First-principles data

At the DFT-PBEsol level, 19H-SiC shows a mean atomic volume of 10.4 A^3/atom. Measurements on it find a volume of 10.34 Å³/atom (diffraction). At the DFT-r2SCAN level, tetragonal PbZnO2 (No. 99) shows a calculated Eg of 1.83 eV. According to PET-OMat-S+D3(BJ) (machine-learned potential), Li4Cl3Br (C2/m) (+1.2% biaxial strain in the (010) plane) has a total energy per atom referenced to zero strain of 1.086 meV per atom and an average in-plane stress (tensile positive) of 0.860 GPa. At the DFT-PBE level, rock-salt RbCl shows a mean atomic volume of 37.5 A^3/atom. Experimentally, it has a volume of 35.63 Å³/atom (diffraction). At the DFT-PBE level, TiNbTa2Si8 (C222) (-2.4% biaxial strain in the (010) plane) shows a maximum distance from Ti to its first-shell neighbors of 3.226 angstrom and a strain along the (010) plane normal of 1.480 %. According to DFT-PBE, orthorhombic FeB (No. 62) has a mean density of states in a window of roughly ±0.2 eV centred on EF of 0.771 states/eV per atom, a degree of spin polarisation around EF of -76.05 % and a largest single-site spin moment (m_max) of 1.186 Bohr magnetons. In experiments on it, the ordered moment is 1.1 μB (for Fe, 4 K, magnetisation). According to DFT-PBEsol, rhombohedral YLu2ScO6 (No. 146) (+1% biaxial strain in the (11-20) plane) has a mean atomic volume of 14.2 A^3/atom. At the DFT-PBE level, cubic Ba2SnTiO6 (No. 225) (-2% biaxial strain in the (001) plane) shows a calculated smallest direct gap of 2.894 eV. At the HSE03 level, MnSnO3 (R-3) (on the lattice of MnGeO3) shows a calculated smallest direct gap of 2.316 eV and a largest single-site spin moment (m_max) of 4.508 Bohr magnetons. According to DFT-HSE06, hexagonal CsSn2AsBr2 (No. 187) (remark: doubtful: the step to a band edge, which was taken from another method's bands, may not hold here) has a calculated Eg of 0.00 eV. According to DFT-r2SCAN, triclinic Ba2NiSe3O9 (No. 2) has a magnetic moment per atom of 0.13 μ_B/atom. At the DFT-PBEsol level, NaSn2As2 (R-3m) (-0.5% biaxial strain in the (0001) plane) shows a strain along the (0001) plane normal of 0.341 %. At the MACE-MPA-0 (machine-learned potential) level, hexagonal LaPt2Zn (No. 194) (remark: without LO-TO splitting) shows an ω_max(Γ) of 220 cm^-1. According to RPBE, cubic Cs2LiLaI6 (No. 225) has a directionally averaged hole effective mass (harmonic mean) of 1.245 m₀, an arithmetic mean of the Voigt and Reuss shear moduli of 5.17 GPa, a modulus of elasticity (Hill average) of 13.32 GPa, a stiffness matrix element C11 of 16.86 GPa and a stiffness matrix element C12 of 7.35 GPa. At the r2SCAN+rVV10 level, orthorhombic SrRuO3 (No. 74) (at 5 GPa) (remark: doubtful: it includes the strain energy of another functional's geometry) shows an enthalpy relative to the Cmcm phase of -82.95 meV per atom. According to PET-OMat-S (machine-learned potential), cubic Ga4SbAs3 (No. 215) has an E_form of -0.26 eV atom⁻¹. According to DFT (LDA), tetragonal MoP (No. 109) (remark: doubtful: differences from other cells or methods may come from unequal k-meshes, smearings or other settings) has a stiffness matrix element C44 of 113.8 GPa, a Poisson's ratio (Hill) of 0.285, a polycrystalline longitudinal sound velocity of 7.404 km s⁻¹, a vt (polycrystal) of 4.057 km s⁻¹ and an elastic Debye temperature θD of 558.3 K. In experiments on MoP (hexagonal WC-type, P-6m2), the Debye temperature is 573 K (single crystal, calorimetric, specific heat). At the DFT-PBEsol level, monoclinic NbTi5C2N2 (No. 5) (+2% biaxial strain in the (001) plane, other dimensions held) shows a mean density of states in a window of roughly ±0.2 eV centred on EF of 0.627 states/eV per atom, a total energy per atom referenced to zero strain of 15.21 meV per atom and an average in-plane stress (tensile positive) of 10.34 GPa. According to DFT-PBE, Cr3Ge (Pm-3n) has an E_form of -0.05 eV atom⁻¹. According to PET-MAD-S 1.6 (machine-learned potential), Ge2Si (I-4m2) (+2% biaxial strain in the (110) plane) has a total energy per atom referenced to zero strain of 6.420 meV per atom and an average in-plane stress (tensile positive) of 2.286 GPa. According to DFT-r2SCAN, orthorhombic HfWO5 (No. 31) (-1.5% uniaxial strain along [001]) has a maximum distance from W to its first-shell neighbors of 2.180 angstrom and an avg. transverse strain εT of 0.479 %. According to DFT-PBE, tetragonal Pb2SnO4 (No. 139) has a crystal density of 9.014 g cm⁻³, a mean NN distance of 2.173 angstrom, an a-axis lattice constant of 4.135 angstrom, a unit-cell parameter c of 12.87 angstrom and an average Pb-site bond length (9 nearest neighbors) of 2.826 angstrom. At the DFT-PBEsol level, trigonal SrAl2Si2 (No. 164) (+2% uniaxial strain along [0001]) shows a mean atomic volume of 22.4 A^3/atom. At the PET-OMat-S (machine-learned potential) level, monoclinic In6Se7 (No. 11) shows an E_form of -0.49 eV atom⁻¹. According to DFT-PBE, tetragonal Mn2GaPb2 (No. 83) has a largest single-site spin moment (m_max) of 3.570 Bohr magnetons. According to AM05, monoclinic WS2 (No. 14) (-3% uniaxial strain along [001], other dimensions held) has a mean density of states in a window of roughly ±0.4 eV centred on EF of 0.228 states/eV per atom, a total energy per atom referenced to zero strain of 10.08 meV per atom and a σ (uniaxial, tension positive) of -7.112 GPa. According to DFT-PBE, rhombohedral ScFeO3 (No. 148) (on the lattice of GaFeO3) has a mean NN distance of 1.935 angstrom and an average Sc-site bond length (6 nearest neighbors) of 2.079 angstrom. According to MACE-MPA-0 (machine-learned potential), Ca3Mn2O7 (Cmcm) (-1.2% biaxial strain in the (001) plane) has a total energy per atom referenced to zero strain of 2.902 meV per atom and an average in-plane stress (tensile positive) of -3.405 GPa. According to PET-OMAD-S (machine-learned potential), tetragonal Al3P2As (No. 119) has a stiffness matrix element C44 of 52.55 GPa, a Poisson's ratio (Hill) of 0.280, a Vickers hardness (empirical model) of 6.059 GPa, a polycrystalline longitudinal sound velocity of 6.803 km s⁻¹, a vt (polycrystal) of 3.760 km s⁻¹ and an elastic Debye temperature θD of 450.4 K. At the HSE06@PBE level, trigonal Mo4SSe7 (No. 156) shows a calculated Eg of 1.03 eV. At the DFT-r2SCAN level, NbSSe (P-6m2) (remark: doubtful) shows a mean density of states in a window of roughly ±0.4 eV centred on EF of 0.674 states/eV per atom. At the PBE+U level, rhombohedral Tl2Mn3BiO8 (No. 166) shows a mean atomic volume of 14.4 A^3/atom.